First-principles data

Calculations on orthorhombic Pb2LaNbS5O (space group No. 25) with MACE-MPA-0 (machine-learned potential) yield a V/N of 27 A^3/atom.
With DFT-PBE, we obtain for hexagonal NaSrP (space group No. 189) a V/N of 26 A^3/atom.
Experimentally, Cu (Fm-3m) has a volume of 11.81 Å³/atom (diffraction). Calculations on hcp Cu (space group P63/mmc) with SevenNet-l3i5 (machine-learned potential) yield a V/N of 12 A^3/atom.
Calculations on tetragonal BiTa2Ge2Sb (space group No. 99) with DFT-PBEsol yield a V/N of 19 A^3/atom.
Calculations on 2H-tin disulfide (space group No. 164) with PET-OMAD-S+D3(BJ) (machine-learned potential) yield a V/N of 21 A^3/atom.
Calculations on tetragonal Co2Ni2AlIn3 (space group No. 107) with DFT-PBEsol yield a V/N of 14 A^3/atom.
Calculations on tetragonal Pb8Se3STe4 (space group No. 139) with DFT-PBEsol yield a V/N of 31 A^3/atom.
With AM05, we obtain for trigonal MgCd3O4 (space group No. 156) a V/N of 15 A^3/atom.
With PBE+D3(BJ), we obtain for rhombohedral InGaSe3 (space group No. 160) a V/N of 25 A^3/atom.
Calculations on 2H-WTe2 (space group P63/mmc) with DFT (LDA) yield a V/N of 24 A^3/atom.
With DFT-PBE, we obtain for monoclinic Ru2CoNiSi8 (space group No. 12) a V/N of 14 A^3/atom.
Calculations on CuIr3 (space group Pm-3m) with PET-OMat-S (machine-learned potential) yield a V/N of 14 A^3/atom.